First-principles data

formula & space group & case & measured & functional & V/N [Å³/atom] \\
\hline
WMoTe$_{4}$ & Pm, no. 6 & +1% biaxial strain in the (001) plane & - & PBE+D3(BJ) & 24.5 \\
zinc-blende HgSe & F$\bar{4}$3m, no. 216 & +2.4% biaxial strain in the (111) plane & unstrained HgSe (F-43m): volume = 27.98 Å³/atom (diffraction) & Stillinger-Weber (force field) & 28.9 \\
MgZnNI & R3m, no. 160 & - & - & r²SCAN+SOC & 17.1 \\
SiO$_{2}$ & P6$_{3}$22, no. 182 & - & SiO2 (P3221): volume = 12.56 Å³/atom (diffraction) & PET-OMat-S+D3(BJ) (machine-learned potential) & 15.6 \\
delafossite PdCoO$_{2}$ & - & - & - & LAK & 10.9 \\
shandite-type Co$_{3}$Sn$_{2}$S$_{2}$ & - & spins ferromagnetic & Co3Sn2S2 (R-3m): volume = 15.54 Å³/atom (diffraction) & vdW-DF-cx & 15.2 \\
D022 NbAl3 & I4/mmm & at 3 GPa & - & PBE & 15.7 \\
LaY2ScO6 & R3 & +1% uniaxial strain along [11-20] & - & PBE & 14.5 \\
HfZrSi$_{2}$O$_{8}$ & C2/m, no. 12 & - & - & PBE & 10.4 \\
γ-Ge$_{3}$N$_{4}$ & Fd$\bar{3}$m, no. 227 & - & - & LDA & 9.8 \\
hexagonal MnNiGe & - & -3% uniaxial strain along [1-100] & - & MACE-MPA-0 (machine-learned potential) & 12.8 \\
wurtzite InP & P63mc & - & InP (F-43m): volume = 25.03 Å³/atom (diffraction) & Vashishta (force field) & 25.8 \\
Hf$_{3}$ZrO$_{8}$ & P1, no. 1 & P1 order with 50% unlike pairs & - & PBEsol & 11.4 \\
InGa$_{4}$AlN$_{6}$ & P3m1, no. 156 & - & - & GFN1-xTB (tight binding) & 13.5 \\
KLaTi$_{2}$O$_{6}$ & P4/mmm, no. 123 & -2% biaxial strain in the (001) plane & - & PET-OMAD-S (machine-learned potential) & 11.7 \\
Cd2SeTe & P3m1 & -3% biaxial strain in the (0001) plane & - & PBE & 31.5 \\